{"formula": "tetragonal ScNi2InN", "sg": "No. 123", "xc": "PET-OMat-S (machine-learned potential)", "energy of formation [eV/atom]": -0.38}
{"formula": "trigonal ordered SbGaS0.5Se2.5", "sg": "No. 164", "case": "uniaxially strained by +1% along [11-20]", "xc": "PBEsol+D3(BJ)", "density of states within about 0.2 eV of the Fermi level [states/eV per atom]": 0.180}
{"formula": "In5PAs4", "sg": "Imm2", "case": "+2.25% biaxial strain in the (100) plane", "xc": "r²SCAN", "energy relative to the unstrained cell [meV/atom]": 10.06, "mean in-plane stress, positive in tension [GPa]": 2.511}
{"formula": "MgHg2Se3", "sg": "Cc", "xc": "TM", "mean electron mass [m_e]": 0.06}
{"formula": "monoclinic SnF4", "sg": "No. 15", "xc": "r2SCAN+D3(BJ)", "calculated smallest direct gap [eV]": 3.577}
{"formula": "tetragonal CuHg2GaTe4", "sg": "No. 121", "xc": "r2SCANh", "calculated smallest direct gap [eV]": 0.513}
{"formula": "Pb4GaNbO8", "sg": "Cmmm", "case": "at 2 GPa", "xc": "HSE06", "calculated smallest direct gap [eV]": 2.681}
{"formula": "triclinic ZrTeFI", "sg": "No. 1", "xc": "r2SCAN+D3(BJ)", "remark": "doubtful", "hole mass (harmonic mean over directions) [m_e]": 0.707}
{"formula": "LuGeTe4", "sg": "Cmc21", "case": "at 1.5 GPa", "xc": "r2SCAN+rVV10", "volume [Å³/atom]": 29.4}
{"formula": "trigonal Ga6P2AsSb3", "sg": "No. 156", "xc": "rSCAN", "remark": "doubtful: the cell isn't fully relaxed", "volume [Å³/atom]": 24.9}
{"formula": "monoclinic C8H20AuF6N4P", "sg": "No. 12", "xc": "SevenNet-l3i5+D3(BJ) (machine-learned potential)", "volume [Å³/atom]": 9.4, "expt.": "volume = 9.40 Å³/atom (90 K, diffraction)"}
{"formula": "cubic CrGa12", "sg": "No. 204", "xc": "r²SCAN", "remark": "doubtful", "density of states within about 0.4 eV of the Fermi level [states/eV per atom]": 0.257}